Relaxed structures from a DFT study of Pd on Zn's site in ZnTe (F-43m)

They can include metastable forms and reference structures, such as a clean host or a free molecule. Learned potentials proposed many of the starting structures, and made any amorphous part.

A periodic cell (PdTe27Zn26), relaxed in r2SCAN+rVV10 with forces of up to 0.11 eV/Å left:
54
Lattice="9.1221 0 -9.1221 0 9.1221 -9.1221 9.1221 9.1221 0" pbc="T T T"
Te 16.817 16.634 -16.77
Te 10.641 10.652 -16.702
Te 13.686 13.704 -16.712
Zn 12.146 9.18 -15.209
Zn 15.193 12.172 -15.196
Te 10.657 7.595 -13.684
Te 7.627 10.632 -13.701
Te 13.682 10.645 -13.684
Te 10.664 13.703 -13.682
Te 16.698 13.705 -13.685
Te 13.681 16.782 -13.684
Zn 9.087 3.084 -12.159
Zn 6.07 6.124 -12.167
Zn 12.171 6.089 -12.157
Zn 9.135 9.12 -12.166
Zn 15.22 9.176 -12.157
Zn 12.173 12.171 -12.169
Te 13.703 7.595 -10.652
Te 16.719 10.658 -10.666
Te 7.585 13.629 -10.657
Te 13.676 13.706 -10.656
Te 10.639 4.562 -10.641
Te 7.601 7.607 -10.641
Te 4.535 10.628 -10.615
Te 10.65 10.637 -10.647
Te 10.555 16.635 -10.591
Zn 6.097 3.075 -9.154
Zn 12.144 3.07 -9.084
Zn 3.028 6.076 -9.097
Zn 9.123 6.091 -9.121
Zn 6.072 9.118 -9.107
Zn 12.174 9.116 -9.133
Zn 9.125 12.153 -9.119
Zn 6.099 15.196 -9.138
Te 7.605 4.563 -7.604
Te 4.543 7.598 -7.589
Te 10.642 7.606 -7.604
Te 7.594 10.637 -7.595
Te 13.708 10.629 -7.627
Te 10.662 13.627 -7.583
Zn 6.159 0.015 -6.151
Zn 3.066 3.007 -6.061
Zn 9.158 3.079 -6.086
Zn 0.037 6.053 -6.062
Zn 6.076 6.089 -6.082
Zn 12.174 6.119 -6.075
Zn 9.113 9.12 -6.074
Te 4.562 4.542 -4.559
Te 7.588 7.594 -4.559
Te 10.617 10.634 -4.542
Zn 6.061 3.006 -3.055
Zn 9.091 6.055 -3.055
Zn 2.964 0.016 -2.968
Pd 9.12 9.121 -0.003

A periodic cell (PdTe27Zn26, atomic moments summing to 1.5 μB), relaxed in r2SCAN+rVV10:
54
Lattice="9.1221 0 -9.1221 0 9.1221 -9.1221 9.1221 9.1221 0" pbc="T T T"
Zn 12.168 12.142 -18.211
Te 13.691 13.69 -16.722
Te 16.739 16.761 -16.745
Te 10.728 10.6 -16.631
Zn 9.12 6.12 -15.21
Zn 9.153 12.144 -15.191
Zn 15.21 12.175 -15.207
Te 10.651 7.585 -13.663
Te 7.605 10.639 -13.674
Te 13.684 10.666 -13.682
Te 10.645 13.691 -13.674
Te 16.722 13.689 -13.689
Te 13.683 16.723 -13.682
Zn 6.086 6.088 -12.157
Zn 9.128 9.124 -12.157
Zn 12.158 12.176 -12.155
Zn 12.144 6.045 -12.143
Te 13.661 7.582 -10.651
Te 16.637 10.583 -10.732
Te 10.627 4.507 -10.626
Te 7.607 7.594 -10.637
Te 4.568 10.639 -10.638
Te 10.639 10.644 -10.638
Te 7.603 13.696 -10.642
Te 13.677 13.689 -10.642
Te 10.619 16.76 -10.629
Pd 9.124 0.143 -9.121
Zn 3.029 6.12 -9.122
Zn 9.124 6.068 -9.119
Zn 15.213 6.117 -9.118
Zn 6.086 9.124 -9.116
Zn 12.16 9.124 -9.125
Zn 15.205 12.139 -9.145
Zn 9.121 12.181 -9.122
Te 7.618 4.508 -7.614
Te 4.579 7.585 -7.594
Te 10.639 7.593 -7.605
Te 7.605 10.643 -7.605
Te 13.676 10.639 -7.605
Te 10.639 13.694 -7.603
Zn 6.085 0.026 -6.08
Zn 3.037 3.058 -6.085
Zn 6.098 6.046 -6.1
Zn 12.162 6.086 -6.082
Zn 9.118 9.123 -6.084
Zn 3.097 9.102 -6.024
Te 4.561 4.553 -4.561
Te 7.592 7.581 -4.584
Te 10.64 10.638 -4.57
Zn 6.023 9.092 -3.099
Zn 3.04 0.026 -3.037
Zn 6.086 3.056 -3.034
Zn 9.127 6.116 -3.035
Zn 9.098 12.14 -3.043

A periodic cell (PdTe27Zn26, charge +2), relaxed in r2SCAN+rVV10 with forces of up to 0.10 eV/Å left:
54
Lattice="9.1221 0 -9.1221 0 9.1221 -9.1221 9.1221 9.1221 0" pbc="T T T"
Te 13.686 13.68 -16.73
Te 16.719 16.819 -16.746
Te 10.733 10.497 -16.629
Zn 9.128 6.144 -15.211
Zn 9.128 12.123 -15.19
Te 7.6 10.627 -13.657
Te 13.674 10.677 -13.691
Te 10.637 13.681 -13.677
Te 16.716 13.681 -13.7
Te 13.672 16.69 -13.693
Te 10.647 7.57 -13.647
Zn 6.087 6.085 -12.157
Zn 9.123 9.115 -12.142
Zn 12.14 12.174 -12.148
Te 16.605 10.486 -10.763
Te 13.624 7.565 -10.665
Te 10.608 4.468 -10.624
Te 7.603 7.574 -10.641
Te 4.587 10.626 -10.644
Te 10.627 10.643 -10.641
Te 7.604 13.716 -10.639
Te 13.671 13.681 -10.646
Te 10.62 16.819 -10.645
Pd 9.108 0.146 -9.135
Zn 3.029 6.143 -9.11
Zn 9.111 6.054 -9.133
Zn 15.194 6.141 -9.145
Zn 6.101 9.115 -9.121
Zn 12.125 9.109 -9.139
Zn 3.05 12.121 -9.12
Zn 15.185 12.118 -9.127
Zn 9.111 12.185 -9.13
Te 7.621 4.467 -7.634
Te 4.597 7.569 -7.597
Te 10.621 7.567 -7.622
Te 7.601 10.641 -7.615
Te 13.635 10.625 -7.619
Te 10.619 13.715 -7.623
Zn 6.098 6.008 -6.112
Zn 12.142 6.078 -6.103
Zn 9.103 9.107 -6.116
Zn 6.093 12.172 -6.105
Zn 12.137 12.204 -6.104
Zn 6.032 0.077 -6.048
Zn 3.13 9.05 -5.992
Te 4.55 4.533 -4.572
Te 7.577 7.565 -4.616
Te 10.623 10.625 -4.607
Zn 5.967 9.035 -3.153
Zn 3.072 0.077 -3.09
Zn 9.103 6.141 -3.051
Zn 9.111 12.122 -3.062
Zn 6.089 3.082 -3.034
Zn 3.009 6.008 -3.025

A periodic cell (PdTe27Zn26, charge -2), relaxed in r2SCAN+rVV10 with forces of up to 0.17 eV/Å left:
54
Lattice="9.1221 0 -9.1221 0 9.1221 -9.1221 9.1221 9.1221 0" pbc="T T T"
Pd 9.103 9.118 -18.222
Zn 12.118 12.122 -18.165
Zn 15.224 15.225 -18.169
Te 10.612 10.609 -16.726
Te 13.668 13.665 -16.722
Te 16.713 16.717 -16.711
Zn 12.131 9.187 -15.224
Zn 9.181 12.132 -15.223
Zn 15.183 12.177 -15.181
Zn 12.167 15.186 -15.193
Zn 18.173 15.226 -15.221
Zn 15.216 18.182 -15.214
Te 10.631 7.589 -13.695
Te 7.588 10.632 -13.69
Te 13.678 10.626 -13.68
Te 10.638 13.671 -13.683
Te 16.719 13.667 -13.668
Te 13.674 16.7 -13.674
Zn 9.119 9.124 -12.176
Zn 12.174 12.172 -12.175
Zn 15.198 15.192 -12.163
Zn 12.142 6.099 -12.14
Zn 15.225 9.187 -12.128
Zn 18.169 12.124 -12.118
Zn 6.083 12.157 -12.143
Zn 9.186 15.225 -12.132
Zn 12.132 18.173 -12.128
Te 10.635 4.531 -10.635
Te 7.597 7.596 -10.635
Te 13.696 7.588 -10.631
Te 4.536 10.631 -10.639
Te 10.639 10.638 -10.638
Te 16.725 10.612 -10.616
Te 7.593 13.691 -10.636
Te 13.682 13.675 -10.643
Te 10.62 16.724 -10.623
Zn 15.223 12.135 -9.181
Zn 12.134 15.226 -9.185
Zn 9.116 6.057 -9.113
Zn 6.055 9.125 -9.109
Zn 12.178 9.122 -9.115
Zn 9.116 12.186 -9.112
Te 7.591 4.531 -7.594
Te 4.535 7.587 -7.598
Te 10.636 7.593 -7.596
Te 7.596 10.637 -7.593
Te 13.689 10.634 -7.59
Te 10.638 13.691 -7.593
Zn 6.092 6.099 -6.087
Zn 12.149 12.16 -6.077
Zn 9.116 9.123 -6.05
Te 4.557 4.562 -4.554
Te 7.598 7.589 -4.533
Te 10.641 10.632 -4.535

A periodic cell (PdTe27Zn26, charge -1, atomic moments summing to 0.8 μB), relaxed in r2SCAN+rVV10 with forces of up to 0.11 eV/Å left:
54
Lattice="9.1221 0 -9.1221 0 9.1221 -9.1221 9.1221 9.1221 0" pbc="T T T"
Zn 12.144 12.168 -18.198
Te 16.779 16.67 -16.767
Te 10.661 10.654 -16.704
Te 13.686 13.685 -16.722
Zn 15.268 18.215 -15.258
Zn 12.151 9.177 -15.215
Zn 9.171 12.17 -15.222
Zn 15.195 12.174 -15.192
Zn 12.176 15.213 -15.199
Te 10.652 7.593 -13.694
Te 7.615 10.633 -13.704
Te 13.684 10.64 -13.685
Te 10.65 13.688 -13.686
Te 16.719 13.689 -13.687
Te 13.685 16.748 -13.688
Zn 6.077 6.095 -12.171
Zn 12.165 6.092 -12.155
Zn 9.133 9.124 -12.176
Zn 15.223 9.171 -12.157
Zn 6.075 12.135 -12.17
Zn 12.178 12.176 -12.176
Zn 18.207 12.176 -12.15
Zn 9.139 15.192 -12.153
Zn 12.111 18.217 -12.111
Te 16.708 10.658 -10.675
Te 7.595 13.649 -10.655
Te 10.644 4.557 -10.643
Te 7.603 7.602 -10.645
Te 13.707 7.591 -10.649
Te 4.54 10.631 -10.633
Te 10.653 10.639 -10.649
Te 13.684 13.688 -10.65
Te 10.601 16.667 -10.606
Zn 15.226 12.167 -9.172
Pd 9.126 0.032 -9.131
Zn 9.124 6.081 -9.122
Zn 6.069 9.124 -9.114
Zn 12.185 9.12 -9.13
Zn 9.128 12.165 -9.121
Zn 6.104 15.197 -9.109
Zn 12.153 15.199 -9.132
Te 7.603 4.552 -7.605
Te 4.548 7.593 -7.599
Te 10.646 7.601 -7.604
Te 7.599 10.639 -7.597
Te 13.71 10.63 -7.614
Te 10.659 13.649 -7.589
Zn 3.06 3.014 -6.069
Zn 6.09 6.092 -6.089
Zn 9.119 9.121 -6.067
Zn 9.12 15.198 -6.088
Te 4.566 4.554 -4.561
Te 7.602 7.587 -4.551
Te 10.635 10.633 -4.544

A periodic cell (PdTe27Zn26, charge +1, atomic moments summing to 0.7 μB), relaxed in r2SCAN+rVV10:
54
Lattice="9.1221 0 -9.1221 0 9.1221 -9.1221 9.1221 9.1221 0" pbc="T T T"
Zn 12.164 12.151 -18.225
Te 16.742 16.735 -16.764
Te 10.696 10.579 -16.661
Te 13.684 13.688 -16.724
Zn 9.129 6.11 -15.211
Zn 9.141 12.154 -15.194
Te 10.646 7.575 -13.668
Te 7.609 10.628 -13.676
Te 13.668 10.656 -13.696
Te 10.644 13.688 -13.68
Te 16.707 13.687 -13.701
Te 13.678 16.725 -13.688
Zn 6.078 6.093 -12.163
Zn 9.129 9.113 -12.154
Zn 12.153 12.169 -12.165
Te 13.653 7.572 -10.665
Te 16.642 10.564 -10.731
Te 13.668 13.687 -10.652
Te 10.615 4.496 -10.636
Te 7.6 7.585 -10.643
Te 4.565 10.627 -10.633
Te 10.637 10.641 -10.648
Te 7.597 13.677 -10.647
Te 10.597 16.734 -10.629
Pd 9.11 0.091 -9.135
Zn 3.025 6.112 -9.111
Zn 9.108 6.057 -9.133
Zn 15.2 6.106 -9.144
Zn 6.089 9.113 -9.115
Zn 12.14 9.103 -9.144
Zn 15.188 12.145 -9.147
Zn 9.117 12.17 -9.127
Te 7.607 4.496 -7.625
Te 4.572 7.576 -7.598
Te 10.623 7.576 -7.621
Te 7.596 10.64 -7.608
Te 13.659 10.62 -7.628
Te 10.634 13.678 -7.608
Zn 6.082 0.052 -6.092
Zn 6.086 6.036 -6.104
Zn 12.153 6.093 -6.091
Zn 9.099 9.102 -6.105
Zn 6.076 12.167 -6.093
Zn 12.151 12.166 -6.093
Zn 3.076 9.099 -6.043
Te 4.551 4.529 -4.571
Te 7.577 7.572 -4.591
Te 10.614 10.621 -4.587
Zn 6.011 9.094 -3.111
Zn 9.095 12.149 -3.062
Zn 3.026 0.052 -3.042
Zn 6.078 3.05 -3.041
Zn 3.017 6.035 -3.034
Zn 9.102 6.103 -3.05

A periodic cell (PdTe27Zn26, charge +1, atomic moments summing to 2.2 μB), relaxed in r2SCAN+rVV10 with forces of up to 0.11 eV/Å left:
54
Lattice="9.1221 0 -9.1221 0 9.1221 -9.1221 9.1221 9.1221 0" pbc="T T T"
Te 10.614 10.633 -16.741
Te 13.679 13.674 -16.718
Te 16.684 16.701 -16.674
Zn 12.163 9.123 -15.197
Te 10.641 7.601 -13.675
Te 7.601 10.641 -13.667
Te 13.682 10.644 -13.683
Te 10.649 13.673 -13.69
Te 16.716 13.675 -13.677
Te 13.683 16.705 -13.684
Zn 6.091 6.092 -12.15
Zn 12.16 12.164 -12.158
Zn 9.126 9.128 -12.15
Te 10.685 16.699 -10.69
Te 10.642 4.567 -10.642
Te 7.604 7.6 -10.64
Te 13.679 7.605 -10.639
Te 4.565 10.639 -10.64
Te 10.643 10.642 -10.64
Te 16.742 10.642 -10.633
Te 7.603 13.677 -10.64
Te 13.687 13.674 -10.647
Zn 6.082 3.053 -9.096
Zn 3.055 6.081 -9.098
Zn 9.123 6.094 -9.12
Zn 6.09 9.129 -9.12
Zn 12.156 9.128 -9.12
Zn 9.123 12.164 -9.121
Pd 9.117 18.17 -9.129
Te 7.601 4.567 -7.601
Te 4.565 7.605 -7.603
Te 10.64 7.6 -7.602
Te 7.602 10.642 -7.603
Te 13.679 10.639 -7.604
Te 10.641 13.677 -7.603
Zn 6.059 0.044 -6.051
Zn 3.049 3.058 -6.081
Zn 9.093 3.057 -6.068
Zn 0.026 6.075 -6.059
Zn 6.075 6.089 -6.075
Zn 12.156 6.091 -6.09
Zn 9.12 9.127 -6.09
Zn 6.086 12.164 -6.083
Te 4.561 4.561 -4.561
Te 7.604 7.602 -4.566
Te 10.642 10.64 -4.574
Zn 3.067 0.043 -3.067
Zn 0.032 3.059 -3.05
Zn 9.101 6.074 -3.059
Zn 6.074 3.059 -3.035
Zn 3.05 6.087 -3.041
Zn 6.08 9.12 -3.044
Zn 3.041 3.052 -0.019
Zn 6.071 6.081 -0.019

A periodic cell (PdTe64Zn63, atomic moments summing to 1.5 μB), relaxed in r2SCAN+rVV10:
128
Lattice="-12.1628 0 12.1628 0 12.1628 12.1628 -12.1628 12.1628 0" pbc="T T T"
Zn -3.027 0.009 3.029
Zn -3.026 6.048 3.022
Zn -9.127 6.094 3.036
Zn -6.071 9.107 3.038
Zn -12.168 9.156 3.031
Zn -9.057 12.148 3.108
Te -4.562 4.553 4.562
Te -7.601 7.6 4.563
Te -10.631 10.633 4.573
Te -13.673 13.677 4.56
Zn -6.082 0.01 6.082
Zn -3.035 3.042 6.079
Zn -12.166 6.088 6.076
Zn -6.084 6.077 6.08
Zn -15.2 9.126 6.087
Zn -9.126 9.106 6.095
Zn -3.041 9.104 6.065
Zn -6.082 12.146 6.082
Zn -12.153 12.161 6.085
Te -7.602 4.553 7.602
Te -10.644 7.582 7.616
Te -4.564 7.598 7.598
Te -13.678 10.642 7.606
Te -7.603 10.631 7.602
Te -16.722 13.685 7.605
Te -10.637 13.684 7.602
Te -13.683 16.724 7.606
Zn -9.136 0.009 9.135
Zn -6.086 3.042 9.13
Zn -9.142 6.047 9.139
Zn -15.204 6.083 9.121
Zn -3.038 6.093 9.126
Zn -18.24 9.126 9.127
Zn -12.164 9.118 9.126
Zn -6.098 9.104 9.123
Zn -3.107 12.146 9.056
Zn -15.201 12.164 9.125
Zn -9.119 12.164 9.12
Zn -12.159 15.206 9.123
Zn -9.124 18.252 9.128
Te -13.679 7.59 10.647
Te -7.619 7.58 10.644
Te -16.72 10.643 10.648
Te -10.641 10.641 10.641
Te -4.576 10.63 10.628
Te -13.682 13.684 10.644
Te -7.601 13.683 10.638
Te -16.721 16.724 10.643
Te -10.645 16.726 10.646
Te -13.682 19.778 10.643
Te -10.656 4.506 10.656
Te -19.768 13.676 10.654
Pd -12.166 0.144 12.161
Zn -18.25 6.088 12.16
Zn -12.164 6.056 12.163
Zn -6.076 6.089 12.165
Zn -15.2 9.118 12.162
Zn -9.126 9.118 12.164
Zn -21.3 9.159 12.159
Zn -3.026 9.159 12.165
Zn -18.243 12.161 12.173
Zn -12.163 12.163 12.163
Zn -6.083 12.162 12.153
Zn -21.292 15.173 12.2
Zn -15.204 15.206 12.167
Zn -9.122 15.206 12.159
Zn -12.163 18.262 12.163
Te -13.642 22.847 13.649
Te -13.671 4.507 13.671
Te -16.711 7.583 13.682
Te -10.647 7.589 13.679
Te -19.755 10.634 13.696
Te -13.685 10.641 13.685
Te -7.605 10.643 13.679
Te -16.725 13.684 13.688
Te -10.644 13.684 13.682
Te -4.559 13.676 13.675
Te -19.757 16.726 13.686
Te -13.68 16.726 13.681
Te -7.606 16.725 13.683
Te -16.714 19.776 13.684
Te -10.644 19.781 13.683
Te -22.728 13.617 13.765
Zn -9.121 6.084 15.206
Zn -12.162 9.118 15.2
Zn -6.085 9.128 15.2
Zn -15.207 12.164 15.207
Zn -9.125 12.164 15.201
Zn -24.29 15.175 15.201
Zn -18.24 15.207 15.21
Zn -12.167 15.206 15.204
Zn -6.079 15.205 15.196
Zn -15.199 18.252 15.201
Te -13.683 7.581 16.707
Te -16.725 10.632 16.722
Te -10.647 10.643 16.721
Te -13.688 13.684 16.724
Te -7.604 13.685 16.722
Te -22.803 16.727 16.732
Te -16.719 16.73 16.722
Te -10.643 16.725 16.721
Te -19.762 19.765 16.726
Te -13.684 19.774 16.717
Te -16.719 22.802 16.721
Te -19.728 13.69 16.761
Zn -9.126 9.127 18.24
Zn -12.173 12.162 18.242
Zn -21.279 15.208 18.249
Zn -15.208 15.207 18.242
Zn -9.13 15.205 18.246
Zn -18.243 18.247 18.246
Zn -12.162 6.09 18.25
Te -13.698 10.63 19.75
Te -16.759 13.688 19.729
Te -10.652 13.677 19.766
Te -19.767 16.73 19.77
Te -13.687 16.727 19.757
Te -22.804 19.774 19.774
Te -16.725 19.764 19.764
Te -19.768 22.802 19.769
Zn -12.16 9.157 21.296
Zn -18.246 15.206 21.281
Zn -12.198 15.175 21.286
Te -13.764 13.624 22.721
Te -16.731 16.727 22.802
Te -19.773 19.776 22.806
Te -22.845 22.848 22.843
Zn -15.2 15.173 24.291

A periodic cell (PdTe64Zn63, charge -2), relaxed in r2SCAN+rVV10:
128
Lattice="-12.1628 0 12.1628 0 12.1628 12.1628 -12.1628 12.1628 0" pbc="T T T"
Te -10.65 10.641 4.535
Te -13.685 13.677 4.537
Te -4.56 4.559 4.56
Te -7.606 7.604 4.558
Zn -12.166 12.163 6.047
Zn -6.084 6.086 6.082
Zn -9.143 9.143 6.064
Zn -15.187 15.187 6.064
Te -7.605 4.558 7.605
Te -10.643 7.599 7.601
Te -4.559 7.603 7.605
Te -13.683 10.642 7.599
Te -7.601 10.64 7.6
Te -16.725 13.682 7.601
Te -10.646 13.678 7.596
Te -13.685 16.723 7.6
Zn -9.144 6.064 9.142
Zn -12.17 9.118 9.119
Zn -6.066 9.142 9.14
Zn -15.208 12.157 9.118
Zn -9.119 12.17 9.117
Zn -18.263 15.186 9.14
Zn -12.158 15.207 9.117
Zn -15.186 18.262 9.141
Te -10.646 4.532 10.646
Te -13.682 7.594 10.645
Te -7.602 7.599 10.642
Te -16.727 10.642 10.644
Te -10.644 10.641 10.643
Te -4.537 10.64 10.648
Te -19.79 13.677 10.643
Te -13.684 13.681 10.643
Te -7.598 13.678 10.645
Te -16.727 16.723 10.642
Te -10.645 16.724 10.644
Te -13.682 19.786 10.647
Pd -12.162 0.003 12.162
Zn -12.166 6.045 12.164
Zn -15.208 9.118 12.156
Zn -9.121 9.118 12.168
Zn -18.279 12.162 12.162
Zn -12.164 12.164 12.162
Zn -6.05 12.162 12.163
Zn -21.318 15.171 12.23
Zn -15.209 15.207 12.169
Zn -9.118 15.208 12.157
Zn -18.25 18.242 12.175
Zn -12.164 18.276 12.162
Zn -15.177 21.313 12.232
Te -13.683 4.531 13.682
Te -16.725 7.599 13.684
Te -10.646 7.594 13.681
Te -19.792 10.641 13.677
Te -13.683 10.641 13.683
Te -7.601 10.642 13.682
Te -22.822 13.664 13.669
Te -16.73 13.679 13.681
Te -10.643 13.681 13.683
Te -4.539 13.677 13.684
Te -19.759 16.729 13.687
Te -13.682 16.724 13.682
Te -7.601 16.724 13.685
Te -16.739 19.749 13.688
Te -10.648 19.787 13.68
Te -13.671 22.818 13.671
Zn -15.186 6.065 15.184
Zn -18.262 9.143 15.184
Zn -12.158 9.118 15.206
Zn -21.317 12.228 15.173
Zn -15.209 12.17 15.207
Zn -9.12 12.158 15.207
Zn -24.26 15.172 15.174
Zn -18.255 15.208 15.21
Zn -12.17 15.208 15.208
Zn -6.066 15.187 15.186
Zn -21.282 18.237 15.208
Zn -15.211 18.251 15.21
Zn -9.143 18.263 15.184
Zn -18.241 21.279 15.207
Zn -12.233 21.313 15.174
Zn -15.179 24.257 15.177
Te -13.685 7.599 16.724
Te -16.726 10.64 16.725
Te -10.644 10.642 16.727
Te -19.757 13.681 16.732
Te -13.681 13.678 16.729
Te -7.602 13.683 16.725
Te -22.805 16.731 16.732
Te -16.725 16.72 16.726
Te -10.643 16.724 16.727
Te -19.766 19.76 16.725
Te -13.688 19.75 16.737
Te -16.739 22.797 16.738
Zn -18.246 12.18 18.244
Zn -21.28 15.208 18.234
Zn -24.315 18.244 18.242
Zn -18.245 18.243 18.244
Zn -12.179 18.243 18.248
Zn -21.282 21.278 18.249
Zn -15.209 21.278 18.238
Zn -18.248 24.317 18.246
Zn -15.186 9.142 18.26
Zn -12.163 12.162 18.278
Zn -15.21 15.207 18.254
Zn -9.142 15.186 18.262
Te -13.68 10.641 19.79
Te -16.733 13.68 19.757
Te -10.644 13.676 19.79
Te -19.764 16.72 19.764
Te -13.686 16.729 19.759
Te -22.802 19.751 19.753
Te -16.724 19.76 19.766
Te -19.755 22.797 19.755
Zn -15.175 12.229 21.315
Zn -18.236 15.208 21.279
Zn -12.232 15.17 21.317
Zn -15.21 18.236 21.281
Zn -21.28 18.25 21.278
Zn -24.259 21.312 21.313
Zn -18.251 21.278 21.28
Zn -21.315 24.256 21.314
Te -13.669 13.662 22.823
Te -16.733 16.73 22.805
Te -19.754 19.751 22.801
Te -22.819 22.815 22.818
Zn -15.175 15.172 24.257
Zn -18.244 18.245 24.313
Zn -21.315 21.312 24.257

A periodic cell (PdTe64Zn63, charge -1, atomic moments summing to 0.8 μB), relaxed in r2SCAN+rVV10:
128
Lattice="-12.1628 0 12.1628 0 12.1628 12.1628 -12.1628 12.1628 0" pbc="T T T"
Te -10.636 10.641 4.549
Te -13.667 13.679 4.536
Te -4.557 4.554 4.559
Te -7.6 7.599 4.562
Zn -12.167 6.09 6.077
Zn -6.08 6.078 6.081
Zn -9.129 9.132 6.074
Zn -12.158 12.161 6.06
Zn -15.191 15.185 6.063
Te -7.603 4.555 7.604
Te -10.641 7.6 7.603
Te -4.561 7.599 7.602
Te -13.681 10.643 7.599
Te -7.597 10.64 7.601
Te -16.725 13.678 7.601
Te -10.641 13.679 7.598
Te -13.682 16.716 7.595
Zn -9.131 6.073 9.132
Zn -12.166 9.122 9.12
Zn -6.07 9.133 9.132
Zn -15.205 12.159 9.121
Zn -9.117 12.167 9.119
Zn -18.265 15.183 9.135
Zn -12.157 15.204 9.118
Zn -15.205 18.235 9.12
Zn -12.152 21.279 9.13
Te -10.644 4.549 10.645
Te -13.68 7.6 10.645
Te -7.6 7.601 10.643
Te -16.727 10.643 10.644
Te -10.641 10.641 10.643
Te -4.537 10.64 10.639
Te -13.682 13.682 10.643
Te -7.594 13.678 10.643
Te -16.732 16.715 10.642
Te -10.639 16.722 10.643
Te -13.689 19.746 10.635
Te -19.793 13.675 10.657
Pd -12.161 0.037 12.159
Zn -18.247 6.088 12.157
Zn -12.162 6.067 12.163
Zn -6.077 6.089 12.168
Zn -15.206 9.122 12.159
Zn -9.119 9.122 12.167
Zn -18.267 12.159 12.168
Zn -12.162 12.163 12.163
Zn -6.054 12.158 12.157
Zn -21.304 15.205 12.213
Zn -15.207 15.204 12.168
Zn -9.115 15.203 12.158
Zn -12.159 18.255 12.165
Zn -15.182 21.284 12.177
Zn -9.138 21.285 12.15
Te -13.617 22.759 13.632
Te -13.679 4.549 13.682
Te -16.723 7.601 13.684
Te -10.643 7.601 13.682
Te -19.783 10.642 13.688
Te -13.682 10.641 13.684
Te -7.596 10.644 13.682
Te -22.787 13.698 13.712
Te -16.728 13.679 13.683
Te -10.641 13.682 13.684
Te -4.528 13.674 13.669
Te -19.751 16.74 13.688
Te -13.683 16.722 13.684
Te -7.59 16.713 13.685
Te -10.631 19.748 13.694
Te -16.724 19.764 13.686
Zn -15.128 24.29 15.136
Zn -15.193 6.073 15.193
Zn -18.254 9.133 15.194
Zn -12.158 9.122 15.206
Zn -21.292 12.213 15.2
Zn -15.207 12.167 15.207
Zn -9.119 12.159 15.204
Zn -24.275 15.212 15.192
Zn -18.248 15.209 15.208
Zn -12.167 15.204 15.208
Zn -6.058 15.181 15.19
Zn -21.279 18.249 15.207
Zn -15.206 18.248 15.207
Zn -9.117 18.232 15.205
Zn -18.237 21.289 15.205
Zn -12.169 21.281 15.196
Te -13.682 7.6 16.724
Te -16.725 10.639 16.725
Te -10.642 10.643 16.727
Te -19.749 13.687 16.738
Te -13.682 13.679 16.729
Te -7.598 13.678 16.726
Te -22.796 16.743 16.74
Te -16.724 16.727 16.725
Te -10.64 16.715 16.732
Te -19.76 19.771 16.726
Te -13.685 19.762 16.728
Te -16.703 22.815 16.706
Zn -12.157 6.088 18.247
Zn -18.243 12.173 18.244
Zn -21.278 15.209 18.24
Zn -15.208 15.209 18.249
Zn -18.243 18.25 18.244
Zn -21.282 21.288 18.249
Zn -15.205 21.288 18.238
Zn -18.243 24.314 18.244
Zn -15.195 9.132 18.251
Zn -12.166 12.16 18.266
Zn -9.133 15.184 18.263
Te -13.688 16.743 19.749
Te -13.686 10.639 19.777
Te -16.736 13.687 19.751
Te -10.655 13.678 19.791
Te -19.762 16.726 19.764
Te -22.8 19.761 19.76
Te -16.725 19.771 19.763
Te -19.781 22.814 19.782
Zn -15.193 12.211 21.287
Zn -18.237 15.209 21.28
Zn -12.211 15.211 21.296
Zn -21.28 18.248 21.282
Zn -15.207 18.248 21.281
Zn -18.25 21.289 21.283
Zn -21.355 24.29 21.352
Te -13.701 13.698 22.777
Te -16.734 16.739 22.801
Te -19.761 19.763 22.803
Te -22.864 22.756 22.855
Zn -15.182 15.205 24.275
